Simulation summary

Calculations on a sheet of WMoTe4 (biaxial strain ε∥ = -1%) with DFT-PBEsol yield a hole effective mass mh* harmonically averaged over directions of 0.568 m_e, a strain energy per atom of 2.640 meV atom⁻¹ and an average in-plane stress σ2D (+ tensile, − compressive) of -1.168 N/m.

Experimentally, NiCO3 (R-3c) has an ordered moment of 1.9 μB (for Ni, at 4.5 K, by neutron diffraction, on a powder). With mBJ, we obtain for gaspéite (nickelous carbonate) ((0001) biaxial strain, ε∥ = +1%, ε⊥ = 0) a maximum site-projected spin moment of 1.829 μB.

With DFT-PBEsol, we obtain for CdZn6Se3Te4 (R3m) (+3% (0001) biaxial strain) an average volume per atom of 27.4 Å3/atom.

Calculations on InGaAl4N6 (Cm) (-2% (010) biaxial strain) with DFT-PBE yield an average volume per atom of 11.3 Å3/atom.